First-principles data

crystal; space group; case; functional; remark; theoretical E_gap [eV]; experimental value
HfSi2N4; Cc; at 6 GPa; HSE06@PBE; -; 3.25; -
aluminum orthotantalate; I-4m2; -; GW (G0W0@PBE); -; 4.00; -
mercury(II) selenide; P3221; -; HSE06; -; 1.80; HgSe (F-43m): band gap 0.0 eV (zero-gap material)
HfWN2; P3m1; on the lattice of TiWN2; rSCAN; -; 0.00; -
indium triiodide; P21/c; -; rev-vdW-DF2; -; 1.87; band gap 2.71 eV (powder, diffuse reflectance)
SnSi2O6; C222; -; PBEsol; -; 3.30; -
marcasite-type ruthenium diphosphide; -; +1.5% biaxial strain in the (100) plane; HSE06@PBE; -; 1.05; unstrained RuP2 (Pnnm): optical gap 0.8 eV (single crystal, 298 K, contains 0.85 wt% Sn from flux, optical absorption edge)
Al4Sb3P; P-43m; +2% uniaxial strain along [111]; GLLB-SC; -; 1.60; -
GeCSi6; Cm; -; BLYP; -; 0.00; -
In4P2AsSb; P-42m; -; PBE0; -; 0.95; -
BaCaH4; Pmn21; -; r2SCAN; -; 2.90; -
WMoS2Se2; P3m1; +3% biaxial strain in the (0001) plane; HSE06@PBE; -; 0.96; WMoS2Se2 (alloy, P63/mmc): optical gap 1.74 eV (nanostructure, UV-Vis absorbance)
CoVS2Br2; -; sheet, +0.75% biaxial strain in its plane; LDA; -; 0.00; -
β-indium(II) selenide; -; +1.6% biaxial strain in the (0001) plane, other dimensions held; LDA; doubtful: the gap is so narrow that the bands may be crossed or inverted; 0.03; unstrained InSe (P63/mmc): band gap 1.34 eV (single crystal, 17 K, optical absorption edge)
YNbO4; P-4m2; -; HSE06; -; 3.16; YNbO4 (monoclinic fergusonite, C2/c): band gap 4.55 eV (powder, UV-vis diffuse reflectance)
tungsten(VI) sulfide; P4/nmm; -; PBE; -; 0.00; -
Cs4SnPb3Br12; Im-3m; -; HSE06@PBE; -; 1.78; -
CdTiN2; R-3m; +1.6% biaxial strain in the (0001) plane, other dimensions held; revPBE; -; 0.88; -
cubic gallium monophosphide; -; -; rSCAN; -; 1.90; band gap 2.25 eV (zincblende, indirect)
moschelite (dimercury diiodide); I4/mmm; at 3 GPa; r2SCAN+D3(BJ); -; 1.08; HgI (I4/mmm): band gap 2.37 eV (at 300 K, by optical absorption, on a single crystal)
SrSc2SnO6; R32; -; PBE0; -; 3.54; -
LiCuClBr; P3m1; -; HSE06; -; 3.20; -
magnesium tin nitride; P3m1; -; HSEsol; -; 0.54; MgSnN2 (alloy, Fm-3m): band gap 2.3 eV
Ba3N; P63/mcm; -0.5% uniaxial strain along [0001]; PBE+D3; -; 0.00; unstrained Ba3N (P63/mcm): band gap 0 eV (metallic, no gap)